First-principles data

Compound & Space group & Case & Functional & Cell volume per atom [Å³ per atom] & measured \\
\hline
AuGeRhS₄ & Imma, #74 & - & DFT (PBEsol) & 18.3 & - \\
AsPZn & P3m1, #156 & - & TM & 16.7 & - \\
Al₆As₃GaP₄ & R3m, #160 & - & PET-MAD-S 1.6 (machine-learned potential) & 21.5 & - \\
FeGaNi₂ & P4/mmm, #123 & - & DFT-LDA & 10.9 & - \\
Al₄Ni₅W & P4/mmm, #123 & (001)-plane biaxial strain: +3% & PET-MAD-S 1.6 (machine-learned potential) & 12.2 & - \\
I₄KSb & C2/m, #12 & (100)-plane biaxial strain: +1.5% & r²SCAN+D3(BJ) & 43.6 & - \\
Zr2Si & Pnma & -1.2% biaxial strain in the (001) plane & DFT (PBEsol) & 18.9 & unstrained Zr2Si (I4/mcm): volume = 19.29 Å³/atom (diffraction) \\
GePtSiV & P4mm, #99 & - & r²SCAN+rVV10 & 14.4 & - \\
hexagonal close-packed lutecium & - & [11-20] axis strained uniaxially by -1.5% & vdW-DF2 & 29.9 & unstrained Lu (P63/mmc): volume = 29.50 Å³/atom (diffraction) \\
AlIn₄P₂Sb₃ & Imm2, #44 & - & DFT (PBEsol) & 29.5 & - \\
HgMgS₂Se₂Zn₂ & Cm, #8 & - & HSE06 hybrid DFT & 23.7 & - \\
CI4 & C2/c & at 8 GPa & HSE06+D3 & 26.6 & - \\